1. Mg2HgSe3 (No. 9): HSE06 computed least direct gap 2.20 eV
2. Mg2Ga2Te2S3 (No. 164): HSE06 computed least direct gap 2.87 eV, density 3.95 g/cm³, energy above competing phases 17 meV/atom
3. Na8Si7O18 (No. 166): HSE06 computed least direct gap 6.65 eV
4. boron nitride (No. 216): r2SCAN computed least direct gap 9.58 eV [observed: BN (hexagonal (layered), P63/mmc): smallest direct gap 6.42 eV (film, 300 K, photocurrent excitation spectroscopy)]